Simulation summary

compound	space group	case	observed	functional	remark	formation energy [eV per atom]
SrCu2BiF8	P-1	-	-	r²SCAN	-	-2.56
tetragonal copper cadmium germanium selenide	-	-	-	BLYP	doubtful: it includes the strain energy of another functional's geometry	-0.34
ZnHgSeTe	P3m1, trigonal	-	-	PBEsol	-	-0.32
Sr7Bi3O2	I4/mmm	-	-	PBEsol	-	-1.54
Sr3MoS6	C2/m, monoclinic	-	-	HSE06	-	-1.29
NbWMo2Se8	Imm2	-	-	TM	doubtful: it includes the strain energy of another functional's geometry	-0.74
Cu3SbS4	Amm2, orthorhombic	Imm2 ordering	Cu3SbS4 (I-42m): formation enthalpy -248 kJ/mol (powder, 298 K, EMF)	HSE06	doubtful: it includes the strain energy of another functional's geometry	-0.18
VPt2S2Se4	P-3m1, trigonal	in the ferromagnetic phase	-	TM	doubtful: it includes the strain energy of another functional's geometry	-0.50